Calculated properties

Formula, Symmetry, System, Theory, Volume [Å³/atom], measured
CdPt₅As, "P4/mmm, #123", -, DFT-LDA, 15.9, -
Ga₂Se₂Te, "I4₁md, #109", -, MS1, 29.7, volume 28.26 Å³/atom (diffraction)
Zr₈CuRuRh₂, "I4/mmm, #139", -, HSE06 hybrid DFT, 19.1, -
NbAsS, Immm, -1.5% uniaxial strain along [001], r2SCAN meta-GGA, 17.6, -
hafnium oxide, "Pmn2₁, #31", -, GGA-PBEsol, 10.9, HfO2 (P21/c): volume 11.53 Å³/atom (diffraction)
OsGa₃, "P4₂/mnm, #136", "biaxial ε∥ = -2.4%, (001) plane", PET-OMat-S (machine-learned potential), 18.1, -
NbAu, P21/m, -, HSE06 hybrid DFT, 17.6, -
Sc₂NiAs, "Amm2, #38", "biaxial ε∥ = -2%, (001) plane", GGA-PBEsol, 16.7, -
In4AlAs4Sb, R3m, -, HSE06 hybrid DFT, 28.6, -
L11 AuCu, -, -, SCAN+rVV10, 14.4, AuCu (P4/mmm): volume 14.39 Å³/atom (diffraction)
Hf₂MoIn, "Cmmm, #65", -, r2SCAN meta-GGA, 20.0, -
ScZrTi₂P₂, "I4mm, #107", -, r2SCAN meta-GGA, 16.5, -
In₃GaAlN₅, "R3m, #160", -, GGA-PBEsol, 13.6, -
BaMgSe₂O₆, "R3̄, #148", -, SevenNet-0+D3(BJ) (machine-learned potential), 15.2, -
tetragonal potassium niobate, -, uniaxial [001] strain of -4.5%, DFT-LDA, 12.1, unstrained KNbO3 (P4mm): volume 12.98 Å³/atom (diffraction)
Cd₅SSeTe₃, "R3m, #160", -, PET-MAD-S 1.6 (machine-learned potential), 31.8, -